Calculated properties

DFT (PBE) run on LiTiPd2 [Fm-3m] (remark: doubtful: it includes the strain energy of another functional's geometry) finished: formation energy = -0.53 eV/atom
DFT-LDA run on YNi4Al8 [I4/mmm] (remark: doubtful: it includes the strain energy of another functional's geometry) finished: formation energy = -0.61 eV/atom
DFT-LDA run on Pb2HfSnO6 [P4/m] (remark: doubtful: it includes the strain energy of another functional's geometry) finished: formation energy = -2.37 eV/atom
DFT (PBE) run on Pb3Si5 [Cm] (remark: doubtful: it includes the strain energy of another functional's geometry) finished: formation energy = 0.32 eV/atom
DFT-LDA run on ordered ReSe0.5Te1.5 [P3m1] (remark: doubtful: it includes the strain energy of another functional's geometry) finished: formation energy = 0.26 eV/atom
SevenNet-0+D3(BJ) (machine-learned potential) run on ordered Mg0.25Hg0.75Se [Pm] finished: formation energy = -0.42 eV/atom
SCAN run on gamma-trisilicon tetranitride (remark: doubtful: it includes the strain energy of another functional's geometry) finished: formation energy = -1.18 eV/atom; vs experimental value: formation enthalpy -776 kJ/mol, or -1.149 eV/atom (powder, oxide melt drop solution calorimetry)
DFT (PBE) run on Pb3HfTi2O9 [P4/mmm] (remark: doubtful: it includes the strain energy of another functional's geometry) finished: formation energy = -2.30 eV/atom
DFT (PBEsol) run on Pd3Ni5Si8 [Cm] (remark: doubtful: it includes the strain energy of another functional's geometry) finished: formation energy = -0.55 eV/atom
PBEsol+D3 run on Ga4P2AsSb [R3m] finished: formation energy = -0.26 eV/atom
DFT (PBE) run on PbTiO2S [Pmm2] (remark: doubtful: it includes the strain energy of another functional's geometry) finished: formation energy = -1.76 eV/atom
PBE+U run on Co2FeVO6 [P-1] finished: formation energy = -1.69 eV/atom
DFT (PBEsol) run on beta-MnO2 [P42/mnm] (remark: not the ground state) finished: formation energy = -1.78 eV/atom; vs experimental value: formation enthalpy -1.8 eV/atom (298 K, Kubaschewski thermochemical tables)
rev-vdW-DF2 run on sodium metathioborate (NaBS2) [Pmc2_1] finished: formation energy = -0.71 eV/atom
r2SCAN meta-GGA run on CuAlSSe [R3m] finished: formation energy = -0.79 eV/atom
DFT-LDA run on TiSSe [P3m1] (remark: doubtful: it includes the strain energy of another functional's geometry) finished: formation energy = -1.39 eV/atom
PET-OMAD-S (machine-learned potential) run on SrZn4S5 [R-3m] finished: formation energy = -0.81 eV/atom
DFT (PBEsol) run on Hf2TiP2O [I4/mmm] finished: formation energy = -1.46 eV/atom
PET-OMat-S (machine-learned potential) run on 8H-SiC [P63mc], started as P63mc (form 1) finished: formation energy = -0.26 eV/atom; vs experimental value: SiC (phase not stated): formation enthalpy -65.3 kJ/mol (298 K, marked uncertain)
DFT (PBE) run on RuNiSi4 [R-3m] finished: formation energy = -0.32 eV/atom
DFT (PBEsol) run on CoRuNi2Ge4 [Pm] finished: formation energy = -0.33 eV/atom
DFT-LDA run on Hf2Si3C5 [R3m] finished: formation energy = 0.38 eV/atom
r2SCAN meta-GGA run on ordered CsBa1.5Sr1.5 [R3m] (remark: doubtful: it includes the strain energy of another functional's geometry) finished: formation energy = 0.16 eV/atom
SevenNet-0 (machine-learned potential) run on W3VS4Te4 [P3m1] (remark: doubtful: it includes the strain energy of another functional's geometry) finished: formation energy = -0.48 eV/atom